Computed values

Formula  Space group  Case  experiment  Method  Remark  Result
Si6C5Sn  P3m1  at 1.5 GPa  -  rev-vdW-DF2  -  cell volume per atom 12.6 Å³ per atom
Ca4TeSF4  Cmmm  -  -  HSE06+BSE  -  ground-state direct-exciton binding energy 0.721 eV; power reflection coefficient at 589 nm 15.51 %; real part of the complex refractive index at 589 nm 2.300
Co3Pt3Cu  Cm  -  -  HSEsol  doubtful: the run may have ended in a false, metastable or unconverged electronic or spin state  electronic density of states near the Fermi level (within about 0.2 eV) 0.315 states/eV per atom; spin polarisation near the Fermi level -22.12 %; maximum site-projected spin moment 2.272 μ_B
MnAg3  Pm-3m  -  -  WC  not the ground state  electronic density of states near the Fermi level (within about 0.2 eV) 0.623 states/eV per atom; average Fermi velocity 5.201 10⁵ m/s; spin polarisation near the Fermi level -49.54 %; maximum site-projected spin moment 3.935 μ_B
cesium hexachlororhenate (Cs2ReCl6)  Fm-3m  -  -  GW (G0W0@r2SCAN)  -  theoretical band gap 3.88 eV
Y6As2SbBi3  C2/m  at 3 GPa  -  r2SCAN  -  cell length a 18.67 Å; lattice constant b 4.265 Å; c 8.587 Å; ρ 7.157 g/cc; mean nearest-neighbor separation 2.957 Å; shortest bond length from Sb to its first coordination sphere 3.013 Å
CuV2Se6  C2/m  -  -  PBEsol+DMFT  -  maximum long-time d-shell magnetic moment in the paramagnetic phase 0.237 μ_B; maximum equal-time d-shell moment 1.832 μ_B; quasiparticle mass enhancement factor m*/mb 1.157
Ba2PtCuAl4  Amm2  -  -  HSEsol  -  cell volume per atom 23.5 Å³ per atom
Mg2Cd3ZnO6  P2/m  -1% uniaxial strain along [010]  -  PBE0@PBE  -  theoretical band gap 2.24 eV
KSnAs  P63mc  +2% biaxial strain in the (10-10) plane, other dimensions held  -  SCAN  -  orientationally averaged effective hole mass (harmonic average) 0.355 mₑ; strain-induced change in total energy 5.055 meV/atom; average in-plane stress (σxx + σyy)/2 (tensile > 0) 1.245 GPa
C2H18CdN2O12S2  P-1  at 1.5 GPa  -  HSE06+D3(BJ)  -  theoretical direct band gap 6.801 eV; orientationally averaged effective hole mass (harmonic average) 3.445 mₑ
Zr3TaSe8  C2/m  -  -  rVV10  -  electronic density of states near the Fermi level (within about 0.4 eV) 0.349 states/eV per atom; energy relative to the ordered R-3m structure -0.048 meV/atom
BeHg3SeTe3  Amm2  -  -  TASK  -  average electron effective mass 0.06 mₑ
C3H20N4S10  Fmm2  at 1 GPa  -  rVV10  -  theoretical band gap 1.44 eV
cadmium aluminate (CdAl2O4)  P-42m  -  CdAl2O4 (Fd-3m): formation enthalpy = -1917 kJ/mol, or -2.838 eV/atom (298 K, Kubaschewski's thermochemical tables)  WC  -  ΔHf -2.34 eV/atom
InGaCdO4  R3m  on the lattice of InGaZnO4  -  PBEsol  -  average electron effective mass 0.19 mₑ